C12H12Dy2N2O16 (P-1): theory against experiment

### Volume
| source | value | notes |
|---|---|---|
| lab | 10.18 Å³/atom | 298 K, diffraction |
| r2SCAN+rVV10 | 9.74 Å³/atom | calculated |